| Formula | Symmetry | Theory | Volume [Å³/atom] | experiment |
|---|---|---|---|---|
| Ag2CuAl | I-4m2 | PET-OMat-S (machine-learned potential) | 15.5 | - |
| PbSO3 | P21/m | MACE-MPA-0 (machine-learned potential) | 15.8 | volume 14.77 Å³/atom (diffraction) |
| CoTiO3 | R-3 | DFT-PBE | 10.4 | volume 10.27 Å³/atom (diffraction) |
| BaPbMoWO8 | I-4 | DFT-r2SCAN | 15.9 | - |
| Sc₂GaN₃ | Immm | DFT-PBEsol | 10.7 | - |
| Sc₂Ge₂S₅ | P3̄m1 | DFT (LDA) | 19.4 | - |
| ordered W₀.₈₇₅Mo₀.₁₂₅ | P4̄m2 | EAM (force field) | 16.6 | - |
| Ge₃C₅ | P4̄3m | DFT-PBE | 10.4 | - |